Simulation summary

We ran GW (G0W0 from r²SCAN) on minium (lead(II,IV) oxide) and found that its calculated minimum direct energy gap is 2.310 eV. We ran SCAN on strontia (space group P6$_{3}$/mmc, #194) (-1% biaxial strain in the (11-20) plane) and found that its calculated minimum direct energy gap is 3.639 eV. When unstrained SrO (phase not stated) is measured, the smallest direct gap is 5.79 eV (2 K, at X). When Sr$_{2}$BaPBi (space group P4/mmm, #123) is calculated with PBEsol, the volume is 39.2 Å3/atom. When Co$_{2}$NbMg (space group Fm$\bar{3}$m, #225) is calculated with PBEsol, the volume is 13.3 Å3/atom. When Al$_{2}$BAs$_{3}$ (space group Imm2, #44) is calculated with GW (G0W0 from r²SCAN), the calculated minimum direct energy gap is 1.830 eV. When AlIn$_{5}$P$_{4}$As$_{2}$ (space group P3m1, #156) is calculated with PBEsol, the calculated minimum direct energy gap is 0.263 eV. When CdSiBr$_{6}$ (space group R$\bar{3}$, #148) is calculated with MS2, the CBM effective mass is 0.37 m0. We ran TASK on Mg2Pb5S5Se2 (space group Cm) and found that its photon energy at which the absorption coefficient reaches 10 μm⁻¹ is 3.009 eV, its R(589 nm) is 27.74 %, its optical constant n at 589 nm is 3.225, its absorption index k at 589 nm is 0.011, its optical constant n at 193 nm is 1.194 and its absorption index k at 193 nm is 1.837. When ordered SnS$_{0.5}$Te$_{0.5}$ (space group P4/mmm, #123) is calculated with HSE06 (remark: doubtful: it includes the strain energy of another functional's geometry), the relative energy E$_{rel}$ (reference: Amm2 structure) is 44.82 meV atom⁻¹. When ZrSrN$_{2}$ (space group I$\bar{4}$2d, #122) (at 4.5 GPa) is calculated with HSE06, the volume strain ε$_{V}$ is -5.832 %. When Ga$_{2}$ZnIr$_{2}$Co$_{2}$Fe (space group P$\bar{4}$m2, #115) is calculated with PBEsol, the volume is 12.5 Å3/atom. We ran HSE06+D3 on SnHf$_{2}$S$_{4}$Se$_{2}$ (space group P3m1, #156) (at 1 GPa) and found that its a-axis length is 3.657 Å, its lattice constant c is 17.89 Å, its density ρ is 6.106 g/cm3, its average nearest-neighbor distance ⟨d$_{NN}$⟩ is 2.566 Å, its shortest bond length from S to its first coordination sphere is 2.526 Å and its d$_{max}$ from S to its first coordination shell is 2.561 Å. When Pt2Zr2O (space group P4/mmm) is calculated with HSE06, the calculated band gap E$_{g}$ is 0.00 eV. We ran r2SCAN on Ti$_{6}$O (space group P$\bar{3}$1c, #163) (-1% biaxial strain in the (0001) plane) and found that its volume is 15.1 Å3/atom. As measured, unstrained Ti6O (P-31c) has a volume of 15.49 Å³/atom (diffraction). We ran PET-OMat-S (machine-learned potential) on Si$_{3}$Ge$_{6}$C (space group R3m, #160) (-2% uniaxial strain along [0001]) and found that its volume is 20.1 Å3/atom. We ran WC on Al$_{3}$Ga$_{2}$In$_{2}$P$_{7}$ (space group R3m, #160) and found that its hole effective mass (harmonic mean over directions) is 0.283 m0.